Calculated properties

Q: What does SevenNet-0 (machine-learned potential) give for LuYIn4Ga2 (Pmm2)?
A: The compression modulus is 53 GPa.

Task: estimate the PBE+D3(BJ) result for trigonal ordered In0.75Ga0.25Se (P3m1, #156) (remark: without LO-TO splitting).
Answer: highest optical phonon frequency at Γ 256 cm-1

Task: estimate the GW (G0W0 from PBE) result for 2H-InSe (P63/mmc, #194) (pressurized to 2 GPa).
Answer: calculated min. direct gap 1.082 eV
Experiment gives InSe (P63/mmc) at ambient pressure a band gap of 1.34 eV (12 K, photoluminescence).

Task: estimate the MACE-MPA-0 (machine-learned potential) result for trigonal GaAlPSb (P3m1, #156).
Answer: G_VRH 30.91 GPa, Young's modulus (Voigt–Reuss–Hill average) 79.39 GPa, elastic modulus C11 97.29 GPa, elastic modulus C12 43.17 GPa, elastic modulus C13 35.72 GPa and elastic modulus C33 130.0 GPa

Q: What does LDA give for PdNiSi (F-43m)?
A: The electronic DOS in a window of about ±0.2 eV centered on the Fermi energy is 0.561 states/eV per atom and the mean Fermi velocity ⟨vF⟩ is 7.147 10⁵ m/s.

Q: What does PBE give for monoclinic ordered ZrSi0.75Ge0.25 (P2/m, #10)?
A: The formation energy is -0.58 eV per atom.

Q: What does LDA give for Ni3Cu3Sn2 (Pm) (-2% uniaxial strain along [100])?
A: The electronic DOS in a window of about ±0.2 eV centered on the Fermi energy is 0.449 states/eV per atom, the E(ε) − E(0) is 1.206 meV/atom and the uniaxial normal stress (compression negative) is -1.420 GPa.

Q: What does PET-OMat-S (machine-learned potential) give for HfTiN (Cmmm) (-3% biaxial strain in the (010) plane)?
A: The volume is 13.4 Å³/atom.

Task: estimate the r2SCAN result for orthorhombic Sn2Si5Ge7 (Imm2, #44) (Imm2 site ordering, fraction of unlike pairs = 43%).
Answer: volume 23.2 Å³/atom

Q: What does EAM (force field) give for tetragonal CoNi2Pd (I-4m2, #119)?
A: The compression modulus is 160 GPa.

Q: What does MACE-MPA-0 (machine-learned potential) give for orthorhombic Co5Rh (Pmm2, #25)?
A: The G_VRH is 96.73 GPa and the Young's modulus (Voigt–Reuss–Hill average) is 251.0 GPa.

Q: What does PBEsol give for ZrTiO4 (Cmmm)?
A: The minimum optical phonon frequency ω_min at the Γ point (imaginary modes negative) is -180.4 cm-1.